DFT results

formula & symmetry & case & method & remark & result & lab value \\
\hline
InGa2N3 & P63mc & - & SevenNet-l3i5+D3(BJ) (machine-learned potential) & - & volume 12.9 Å³ per atom & - \\
orthorhombic ZrMoS$_{2}$ & Pmm2, No. 25 & - & MACE-MPA-0 (machine-learned potential) & - & volume 16.0 Å³ per atom & - \\
Ta$_{2}$W$_{2}$S$_{4}$Te$_{3}$Se & - & two-dimensional crystal & PBEsol & doubtful & work function 5.55 eV & - \\
orthorhombic NaLaTi$_{2}$Se$_{6}$ & Amm2, No. 38 & - & rSCAN & - & formation energy -1.36 eV per atom & - \\
ZrAuPb2 & P4/nmm & - & vdW-DF-cx & - & density of states within about 0.2 eV of the Fermi level 0.595 states/eV per atom & - \\
Fe4AsPCl2 & P4mm & spins ferromagnetic & PBE+D3(BJ) & - & calculated band gap 0.00 eV & - \\
monoclinic GaAl$_{2}$Sb$_{3}$ & Cc, No. 9 & - & PBE & - & volume 30.2 Å³ per atom & - \\
Al2AsSb & P-4m2 & - & revPBE & - & volume 27.3 Å³ per atom & - \\
monoclinic Cu$_{2}$ZnSnSSe$_{3}$ & Cm, No. 8 & +3% biaxial strain in the (001) plane & PBE+D3 & - & energy relative to the unstrained cell 7.855 meV/atom; mean in-plane stress, positive in tension 1.946 GPa & - \\
tetragonal NaLiFe$_{2}$P$_{2}$ & P4mm, No. 99 & +1% biaxial strain in the (001) plane, other dimensions held & revPBE & - & density of states within about 0.2 eV of the Fermi level 0.436 states/eV per atom & - \\
Fe$_{2}$AlB$_{2}$ MAB phase & - & - & SevenNet-l3i5 (machine-learned potential) & - & volume 9.2 Å³ per atom & volume 9.28 Å³/atom (diffraction) \\
willemite-II silicon nitride & - & - & PBEsol & - & energy relative to the P31c structure 83.41 meV/atom & - \\
orthorhombic GaB$_{3}$N$_{2}$P$_{2}$ & Pmm2, No. 25 & at 2 GPa & rVV10 & - & volume 13.3 Å³ per atom & - \\
tungsten ditelluride & - & two-dimensional crystal, +1.6% uniaxial strain in its plane, at right angles to a shortest lattice vector, other dimensions held & HSE06@PBE & - & electron affinity 3.24 eV & - \\
B3 aluminum phosphide & - & -3% biaxial strain in the (110) plane, other dimensions held & GW (G0W0 from PBE) & - & calculated band gap 2.02 eV & unstrained AlP (F-43m): band gap 2.5 eV \\
rhombohedral antimony telluride & R-3m, No. 166 & +2% biaxial strain in the (0001) plane & PBE+D3(BJ) & - & volume 32.0 Å³ per atom & unstrained Sb2Te3 (R-3m): volume 31.97 Å³/atom (302 K, diffraction) \\
VS2 & - & sheet & WC & - & magnetic moment 0.27 μB per atom & - \\
Ga2AuBi3 & P6/mmm & - & PBE & - & volume 26.6 Å³ per atom & - \\
tetragonal PbZnTe$_{2}$ & P-4m2, No. 115 & on the lattice of HgZnTe2 & PET-MAD-S 1.6+D3(BJ) (machine-learned potential) & without LO-TO splitting & highest zone-center phonon 220 cm⁻¹ & - \\
triclinic Li$_{2}$FeNiF$_{6}$ & P-1, No. 2 & - & r2SCAN & - & largest spin moment on one atom 3.680 μB & - \\
tetragonal PbTiO3 & P4mm & -1.2% biaxial strain in the (110) plane & r2SCAN & - & volume 13.0 Å³ per atom & unstrained PbTiO3 (P4mm): volume 12.66 Å³/atom (90 K, diffraction) \\
monoclinic Na$_{3}$AlP$_{2}$ & C2/c, No. 15 & -4.5% biaxial strain in the (001) plane & PBEsol & doubtful: it relaxed to a cell whose proportions differ from the given one's by over 8% & electron effective mass 0.50 electron masses & - \\
TlInGeCl3I3 & R3m & -3% biaxial strain in the (0001) plane & LDA & - & energy relative to the unstrained cell 7.795 meV/atom; mean in-plane stress, positive in tension -1.492 GPa & - \\
GeSiO4 & C2 & +2.4% biaxial strain in the (001) plane, other dimensions held & LDA & - & calculated smallest direct gap 4.357 eV & - \\